Simulation summary

Rb3PaPu3Se8 (R-3m)
functional: r2SCAN+rVV10
net magnetic moment: 1.07 μB per atom

CoFeTi4S8 (P-1)
functional: r²SCAN
net magnetic moment: 0.25 μB per atom

Ba2SrNpO6 (P21/c)
functional: r2SCAN+U
net magnetic moment: 0.00 μB per atom

Nb4V2C3As3 (C2/c)
functional: r²SCAN
net magnetic moment: 0.00 μB per atom

La4Sn2As (I-42d)
functional: r²SCAN
net magnetic moment: 0.10 μB per atom

V5F11 (P21/c)
functional: r2SCAN+U
net magnetic moment: 0.00 μB per atom

MnTiTe4 (P2/m)
functional: r2SCAN+rVV10
net magnetic moment: 0.55 μB per atom

Fe2RhIr6 (P-1)
functional: r²SCAN
net magnetic moment: 0.00 μB per atom

Ti4Ni3Pt2 (C2/m)
functional: r²SCAN
net magnetic moment: 0.00 μB per atom

SrEuSi2N4 (I-4)
functional: r²SCAN
net magnetic moment: 0.88 μB per atom

La3Zn2Si2 (Immm)
functional: r²SCAN
net magnetic moment: 0.00 μB per atom

Cu2NiBr8 (P-1)
functional: r2SCAN+U+rVV10
net magnetic moment: 0.00 μB per atom

Sc3ZrCo (C2/m)
functional: r²SCAN
net magnetic moment: 0.02 μB per atom

NiCu2Zn3 (P4/mmm)
functional: r²SCAN
net magnetic moment: 0.02 μB per atom

TlAgCoCl4 (I-4)
functional: r2SCAN+U+rVV10
net magnetic moment: 0.43 μB per atom

Sr2YbIrO6 (P21/c)
functional: r²SCAN
net magnetic moment: 0.30 μB per atom

Mn2FeGaN (C2/m)
functional: r²SCAN
net magnetic moment: 0.00 μB per atom

TaCrNi6 (Pmm2)
functional: r²SCAN
net magnetic moment: 0.00 μB per atom

FeW3(PO4)6 (P1)
functional: r2SCAN+U
net magnetic moment: 0.06 μB per atom

CrTe2 (chromium ditelluride) (C2/m)
functional: r2SCAN+rVV10
net magnetic moment: 0.00 μB per atom
expt.: CrTe2 (P-3m1): saturation moment per atom 0.5667 μB

Sc4Mg3Fe (P4/mmm)
functional: r²SCAN
net magnetic moment: 0.00 μB per atom

PuZrF7 (P21)
functional: r²SCAN
net magnetic moment: 0.56 μB per atom

SrPtAsO6 (P312)
functional: r²SCAN
net magnetic moment: 0.11 μB per atom

InSn3I8 (R-3m)
functional: r2SCAN+rVV10
net magnetic moment: 0.00 μB per atom

La4Cu3Ge (Pmm2)
functional: r²SCAN
net magnetic moment: 0.00 μB per atom

Rb3Gd(PO4)2 (P-3m1)
functional: r²SCAN
net magnetic moment: 0.50 μB per atom

NbNi6Zn (P4/mmm)
functional: r²SCAN
net magnetic moment: 0.06 μB per atom

CaCrCuAs2 (I-4m2)
functional: r²SCAN
net magnetic moment: 0.60 μB per atom

CrZn6 (Fm-3m)
functional: r²SCAN
net magnetic moment: 0.00 μB per atom

RbCr2F12 (P1)
functional: r2SCAN+U+rVV10
net magnetic moment: 0.07 μB per atom

Sr6PdSb2 (P-62m)
functional: r2SCAN+rVV10
net magnetic moment: 0.08 μB per atom

TlCrMo2O8 (P-3m1)
functional: r2SCAN+U
net magnetic moment: 0.00 μB per atom